We ran PET-OMat-S (machine-learned potential) on cubic ordered W₀.₅Mo₀.₅O₃ (Fm3̄m, no. 225) ([111] axis strained uniaxially by -0.5%) and found that its volume is 14.1 Å³ per atom.
We ran MACE-MPA-0 (machine-learned potential) on monoclinic Ti₂PtNiSi₄ (Pm, no. 6) ((001)-plane biaxial strain: -0.8%) and found that its volume is 14.6 Å³ per atom.
When orthorhombic PbMgBr₂I₂ (Pmm2, no. 25) is calculated with PBE+D3(BJ), the volume is 39.3 Å³ per atom.
We ran PBE+D3(BJ) on GeSbSe (Pnna) (+0.75% biaxial strain in the (001) plane) and found that its volume is 28.9 Å³ per atom.
We ran r2SCAN on wurtzite GaSb and found that its volume is 28.8 Å³ per atom.
When hexagonal MgBi (P6̄m2, no. 187) ((0001)-plane biaxial strain: +2%) is calculated with LDA, the volume is 26.6 Å³ per atom.
We ran PBE on orthorhombic In₂Ga₂SeTe₃ (Fmm2, no. 42) and found that its volume is 30.1 Å³ per atom.
We ran rigid-ion Morse (force field) on trigonal TiO₂ (P3₂21, no. 154) and found that its volume is 19.2 Å³ per atom. In the lab, TiO2 (P42/mnm) shows a volume of 10.39 Å³/atom (300 K, diffraction).
We ran PET-OMat-S (machine-learned potential) on In2ScGaO6 (R3) and found that its volume is 12.1 Å³ per atom.
We ran GFN1-xTB (tight binding) on orthorhombic PbGe₉ (Imm2, no. 44) and found that its volume is 25.7 Å³ per atom.
We ran SevenNet-0 (machine-learned potential) on monoclinic ScTaO₄ (Pc, no. 7) ((010)-plane biaxial strain: -1%) and found that its volume is 11.0 Å³ per atom.
We ran LDA on tetragonal RbZn₄As₃ (P4/mmm, no. 123) ((001)-plane biaxial strain: -0.75%) and found that its volume is 20.7 Å³ per atom. When unstrained RbZn4As3 (P4/mmm) is measured, the volume is 22.52 Å³/atom (200 K, diffraction).
We ran PBEsol on cubic VPtSi (F4̄3m, no. 216) and found that its volume is 16.0 Å³ per atom.
When MgNbO3 (Pm-3m) is calculated with CHGNet 0.3.0 (machine-learned potential), the volume is 13.1 Å³ per atom.
When rhombohedral Mg₆Se₅Te (R3, no. 146) is calculated with LDA, the volume is 26.5 Å³ per atom.
We ran PBE on hexagonal YVCo₃Si (P6/mmm, no. 191) and found that its volume is 14.1 Å³ per atom.
When SnBi2Te4 (I-4m2) (+1% uniaxial strain along [001]) is calculated with GFN1-xTB (tight binding), the volume is 30.6 Å³ per atom.
When AgAl3 (P4/mmm) is calculated with PBE, the volume is 16.7 Å³ per atom.
When cubic KBaHfNbO₆ (F4̄3m, no. 216) is calculated with MACE-MPA-0 (machine-learned potential), the volume is 14.1 Å³ per atom.
We ran GFN1-xTB (tight binding) on hexagonal B₄N₃P (P6̄m2, no. 187) (remark: doubtful: it relaxed to a cell whose proportions differ from the given one's by over 8%) and found that its volume is 10.5 Å³ per atom.
When orthorhombic Hf₂ZrNbN₄ (Cmmm, no. 65) is calculated with r2SCAN, the volume is 11.5 Å³ per atom.
When cubic BaZrO3 (Pm-3m) (-0.8% biaxial strain in the (110) plane) is calculated with rigid-ion Morse (force field), the volume is 14.6 Å³ per atom. Experiment gives unstrained BaZrO3 (Pm-3m) a volume of 14.73 Å³/atom (diffraction).
When rhombohedral CrZr₃N₄ (R3̄m, no. 166) is calculated with MACE-MPA-0 (machine-learned potential), the volume is 11.3 Å³ per atom.
When rhombohedral InCrO₃ (R3c, no. 161) ((101̄0)-plane biaxial strain: +2%) is calculated with PBE, the volume is 11.5 Å³ per atom.
We ran revTPSS on hexagonal MnBi (P6₃/mmc, no. 194) (under an applied pressure of 4.5 GPa) and found that its volume is 20.9 Å³ per atom. Measurements on MnBi (P63/mmc) at ambient pressure find a volume of 24.50 Å³/atom (diffraction).
We ran PBEsol on orthorhombic PbMg₂SeTe₂ (Imm2, no. 44) and found that its volume is 34.8 Å³ per atom.
When orthorhombic AuSn₈Sb (C222, no. 21) ((001)-plane biaxial strain: -1.6%) is calculated with r2SCAN, the volume is 27.2 Å³ per atom.
When MnFe2Ni3 (P4/mmm) is calculated with PBE, the volume is 11.3 Å³ per atom.
When monoclinic Mg₅ZnS₆ (C2/m, no. 12) ([100] axis strained uniaxially by +1%) is calculated with SevenNet-0 (machine-learned potential), the volume is 17.7 Å³ per atom.
We ran PBE on monoclinic MgZn₅O₆ (Cm, no. 8) ((001)-plane biaxial strain: +1.6%) and found that its volume is 12.6 Å³ per atom.
When In2GaAlN4 (Pmm2) is calculated with PET-MAD-S 1.6 (machine-learned potential), the volume is 12.5 Å³ per atom.
We ran PBEsol on orthorhombic TiSi (Cmmm, no. 65) ([010] axis strained uniaxially by +1%) and found that its volume is 14.3 Å³ per atom.